spessartine (Mn3Al2Si3O12): theory against experiment

Lattice constant a
- calculated, GGA-PBEsol: 11.6 Å
- calculated, optB88-vdW: 11.68 Å
- calculated, PBE+U: 11.76 Å
- calculated, GGA-PBE: 11.73 Å
- calculated, r²SCANh: 11.58 Å
- calculated, LDA: 11.48 Å
- calculated, SCAN: 11.59 Å
- calculated, r²SCAN: 11.61 Å
- calculated, r²SCAN+D4: 11.58 Å
- calculated, LAK: 11.66 Å
- calculated, HSE06: 11.61 Å
- calculated, rev-vdW-DF2: 11.66 Å
- calculated, vdW-DF-cx: 11.64 Å
- calculated, PBE0: 11.61 Å
- expt.: 11.621 Å (garnet, 298 K, X-ray diffraction)
- expt.: 11.6 Å (spessartite (garnet, S1_4))
- expt.: 11.63 Å (293 K, diffraction)
- expt.: 11.62 Å (spessartine)

C44
- calculated, r²SCANh: 95.2 GPa
- calculated, r²SCAN0: 100 GPa
- calculated, MS2: 88.8 GPa
- calculated, LDA: 84.7 GPa
- calculated, SCAN: 91.9 GPa
- calculated, GGA-PBEsol: 80.5 GPa
- calculated, GGA-PBE: 77.7 GPa
- calculated, PBE0: 91.8 GPa
- calculated, rVV10: 79 GPa
- calculated, r²SCAN+rVV10: 92.8 GPa
- calculated, B3LYP: 88.4 GPa
- calculated, HSE06: 91.7 GPa
- calculated, r²SCAN: 91.5 GPa
- calculated, BLYP: 76 GPa
- expt.: 95 GPa (295 K, Brillouin scattering)
- expt.: 95.2 GPa (spessartite, garnet, single crystal, 298 K, 95 mol% spessartite)

C12
- calculated, RPBE: 94.5 GPa
- calculated, HSE06: 112 GPa
- calculated, revPBE: 96.2 GPa
- calculated, rev-vdW-DF2: 106 GPa
- calculated, GGA-PBE: 102 GPa
- calculated, B3LYP: 108 GPa
- calculated, vdW-DF-cx: 108 GPa
- calculated, r²SCAN: 114 GPa
- calculated, GGA-PBEsol: 110 GPa
- calculated, PBE0: 113 GPa
- calculated, LDA: 120 GPa
- calculated, BEEF-vdW: 102 GPa
- calculated, vdW-DF2: 96.1 GPa
- calculated, SCAN: 113 GPa
- expt.: 113.5 GPa (spessartite, garnet, single crystal, 298 K, 95 mol% spessartite)
- expt.: 114 GPa (295 K, Brillouin scattering)

Debye temperature
- calculated, r²SCAN+U: 737 K
- expt.: 730.7 K (garnet, single crystal, 298 K, from elastic constants, resonance)

Density
- calculated, HSE06: 4.2 g/cm³
- calculated, r²SCAN+U: 4.19 g/cm³
- calculated, r²SCAN+U+rVV10: 4.22 g/cm³
- expt.: 4.19 g/cm³ (spessartite, 298 K)
- expt.: 4.18 g/cm³ (spessartite (garnet))
- expt.: 4.2 g/cm³ (spessartine garnet, natural mineral)
- expt.: 4.15 g/cm³ (spessartine garnet)

Shear modulus
- calculated, r²SCAN+D4: 95.4 GPa
- calculated, rVV10: 81.7 GPa
- calculated, r²SCAN: 93.5 GPa
- calculated, LAK: 95.8 GPa
- calculated, LDA: 88 GPa
- calculated, vdW-DF2: 79.2 GPa
- calculated, PBE0: 93.3 GPa
- calculated, BLYP: 77.4 GPa
- calculated, GGA-PBE: 79.8 GPa
- calculated, GGA-PBEsol: 83.3 GPa
- calculated, PBE+U: 83.5 GPa
- calculated, AM05: 82.3 GPa
- calculated, revPBE: 76.6 GPa
- calculated, HSE06: 93.1 GPa
- expt.: 96.3 GPa (Brillouin scattering)